GGA-PBEsol gives ScTiGa<sub>2</sub> (Pmm2, No. 25) a computed energy band gap of 0.00 eV.
GGA-PBE gives B2 AlPd (Pm-3m) (-1.6% uniaxial strain along [110]) a computed energy band gap of 0.00 eV.
GW (G₀W₀@PBE) predicts that NaLiSiH<sub>6</sub> (F-43m, No. 216) (-0.5% uniaxial strain along [111]) has a computed energy band gap of 3.84 eV.
GGA-PBEsol gives L12 Pd<sub>3</sub>Sn a computed energy band gap of 0.00 eV.
GW (G₀W₀@PBE) gives H2CdO2 (P-3m1) (+1% biaxial strain in the (0001) plane) a computed energy band gap of 3.43 eV. When H2CdO2 (P-3m1) is measured, the band gap is 4.45 eV (nanostructure, 40 nm, optical absorption).
GGA-PBEsol predicts that NaMoSO (R3m) (+1% biaxial strain in the (0001) plane) has a computed energy band gap of 0.00 eV.
WC gives monoclinic HfO<sub>2</sub> a computed energy band gap of 3.94 eV. Measurements on it find a band gap of 5.7 eV (monoclinic).
GGA-PBEsol predicts that cubic PdSe<sub>2</sub> (+1.5% biaxial strain in the (110) plane) has a computed energy band gap of 0.00 eV. As measured, unstrained PdSe2 (Pbca) has a band gap of 0.4 eV (thermal gap).
DFT-LDA predicts that Cd2Mn3O8 (C2/m) (-3% biaxial strain in the (010) plane) has a computed energy band gap of 0.34 eV.
HSE06@PBE gives CaPbZr2O6 (P4mm) a computed energy band gap of 4.07 eV.
GGA-PBE gives PdCoB<sub>2</sub> (Pmn2<sub>1</sub>, No. 31) a computed energy band gap of 0.00 eV.
DFT-LDA predicts that Zr<sub>5</sub>C<sub>3</sub>Si<sub>2</sub> (R-3m, No. 166) (at 3 GPa) has a computed energy band gap of 0.00 eV.
HSE predicts that a free-standing 2D crystal of GeSSe (remark: doubtful: the step to a band edge, which was taken from another method's bands, may not hold here) has a computed energy band gap of 0.70 eV.
rVV10 predicts that HfPtSe<sub>2</sub>Te<sub>2</sub> (P3m1, No. 156) has a computed energy band gap of 0.00 eV.
rVV10 predicts that ordered W<sub>0.25</sub>Mo<sub>0.75</sub>Se<sub>0.5</sub>Te<sub>1.5</sub> (Imm2, No. 44) (+1.5% shear strain between [001] and [100]) (remark: doubtful: the k-points may have missed a band edge, or a crossing of bands) has a computed energy band gap of 0.72 eV.
GGA-PBE gives MnFeNi6 (Fm-3m) (-0.75% biaxial strain in the (001) plane) a computed energy band gap of 0.00 eV.
PBE+D3 gives ordered CuInS<sub>0.5</sub>Se<sub>1.5</sub> (C2, No. 5) (remark: doubtful: the gap is so narrow that the bands may be crossed or inverted) a computed energy band gap of 0.04 eV. In the lab, CuInS0.5Se1.5 (alloy, I-42d) shows a band gap of 1.0 eV (film, spray pyrolysis).
r²SCAN predicts that ordered Hf<sub>0.25</sub>Zr<sub>0.5</sub>Ti<sub>0.25</sub>O<sub>2</sub> (I-42m, No. 121) (-3% uniaxial strain along [100]) has a computed energy band gap of 3.88 eV.
GGA-PBEsol predicts that TaHfSi<sub>2</sub> (Pmmn, No. 59) has a computed energy band gap of 0.00 eV.
GGA-PBE gives h-MgO (P6<sub>3</sub>/mmc, No. 194) (at 8 GPa) a computed energy band gap of 3.69 eV. Experimentally, MgO (NaCl type, Fm-3m) at ambient pressure has a band gap of 8.0 eV.
GGA-PBEsol predicts that ordered NaAuTe<sub>0.5</sub>Se<sub>0.5</sub> (P4mm, No. 99) (at 0.5 GPa) has a computed energy band gap of 0.00 eV.
PBE+D3(BJ) predicts that ordered Zn<sub>0.5</sub>Hg<sub>0.5</sub>I<sub>2</sub> (P-4m2, No. 115) (-1.6% uniaxial strain along [100]) has a computed energy band gap of 1.53 eV.
r²SCAN+rVV10 predicts that LaPt3B (P6/mmm) (+1.6% biaxial strain in the (0001) plane) has a computed energy band gap of 0.00 eV.
HSE06@PBE predicts that SnC (P63mc) has a computed energy band gap of 1.44 eV.
HSE predicts that InAs (Pa-3, No. 205) has a computed energy band gap of 0.00 eV. As measured, InAs (F-43m) has a band gap of 0.35 eV (298 K).
HSEsol gives a free-standing 2D crystal of HfSnSe<sub>4</sub> a computed energy band gap of 0.25 eV.
HSE06@PBE gives SiO<sub>2</sub> (Pccn, No. 56) (+2% biaxial strain in the (100) plane) a computed energy band gap of 7.41 eV. When unstrained SiO2 (phase not stated) is measured, the band gap is 9.0 eV (indirect).
GW (G₀W₀@PBE) gives ordered Zr<sub>0.25</sub>Ti<sub>0.75</sub>O<sub>2</sub> (C222, No. 21) a computed energy band gap of 3.68 eV.
optB86b-vdW predicts that ordered Hf<sub>0.75</sub>Zr<sub>0.25</sub>S<sub>1.5</sub>Se<sub>0.5</sub> (Pm, No. 6) (+4.5% biaxial strain in the (001) plane, other dimensions held) has a computed energy band gap of 0.81 eV.
HSE predicts that ordered Ca<sub>3</sub>Sn<sub>0.5</sub>Ge<sub>0.5</sub>O (P4/mmm, No. 123) (+2.4% biaxial strain in the (001) plane) (remark: doubtful: the step to a band edge, which was taken from another method's bands, may not hold here) has a computed energy band gap of 0.00 eV.
HSE predicts that delafossite InCuO2 (R-3m) (at 1.5 GPa) has a computed energy band gap of 1.72 eV.
GGA-PBEsol gives CrPt<sub>2</sub>CoO<sub>4</sub> (P-1, No. 2) a computed energy band gap of 0.00 eV.